With HSE06 hybrid DFT, we obtain for NiAlNa2O4 in P2/m (under an applied pressure of 2 GPa) (remark: not the ground state) a highest spin moment of any atom of 0.886 Bohr magnetons.
With r2SCAN meta-GGA, we obtain for MnGe7SeTe7 in Cm a highest spin moment of any atom of 4.360 Bohr magnetons.
With r2SCAN0, we obtain for Mo2CaO4 in I4_1/amd a highest spin moment of any atom of 2.306 Bohr magnetons.
Calculations on a sheet of CuCl2 (+2.4% uniaxial strain in its plane, at right angles to a shortest lattice vector) with r2SCAN+D4 yield a highest spin moment of any atom of 0.550 Bohr magnetons.
With PBEsol+SOC, we obtain for CuLaF6 in R-3m a highest spin moment of any atom of 1.065 Bohr magnetons and a maximum absolute local orbital moment of 0.088 Bohr magnetons.
With HSE06 hybrid DFT, we obtain for VLuPO in Pmma a highest spin moment of any atom of 2.149 Bohr magnetons.
Calculations on Cr2MnSiSe6 in R3 (+2% biaxial strain parallel to (0001), zero out-of-plane strain) with r2SCAN meta-GGA yield a highest spin moment of any atom of 4.449 Bohr magnetons, an energy relative to the unstrained structure of 9.225 meV per atom and an average of the two in-plane principal stresses (tension taken as positive) of 3.430 GPa.
With rVV10, we obtain for Fe2As2N3Br3 in P1 a highest spin moment of any atom of 2.697 Bohr magnetons.
With GGA-PBEsol, we obtain for AlRuCrHf in F-43m ((111)-plane biaxial strain: +2.4%) a highest spin moment of any atom of 2.801 Bohr magnetons, an energy relative to the unstrained structure of 18.93 meV per atom and an average of the two in-plane principal stresses (tension taken as positive) of 8.203 GPa.
With HSE06 hybrid DFT, we obtain for MnTe2 in R-3m a highest spin moment of any atom of 3.871 Bohr magnetons. When MnTe2 (cubic, Pa-3) is measured, the ordered moment is 5 μB (for Mn, 4.2 K).
Calculations on VBaF6 in R-3m with HSE06 hybrid DFT yield a highest spin moment of any atom of 0.954 Bohr magnetons.
With WC, we obtain for TaCr3Ag2S8 in R-3m (up-up-down magnetic order) a highest spin moment of any atom of 2.651 Bohr magnetons and an E − E(FM start) of 21.35 meV per Cr atom.
With BEEF-vdW, we obtain for MnCsBr3 in P6_3/mmc (remark: not the ground state) a highest spin moment of any atom of 4.459 Bohr magnetons. Experiment gives MnCsBr3 (P63/mmc) an ordered moment of 3.3 μB (for Mn, extrapolated to 0 K, by neutron scattering).
With TASK, we obtain for MnCu4Si2S7 in C2 a highest spin moment of any atom of 4.481 Bohr magnetons.
Calculations on W2MnMgO8 in P2 (up-up-down magnetic order) with PBEsol+U yield a highest spin moment of any atom of 4.584 Bohr magnetons and a relative total energy (ferromagnetic start = 0) of -5.571 meV per Mn atom.
With r2SCAN meta-GGA, we obtain for Ba3SrRh2O8 in P-3m1 a highest spin moment of any atom of 0.559 Bohr magnetons.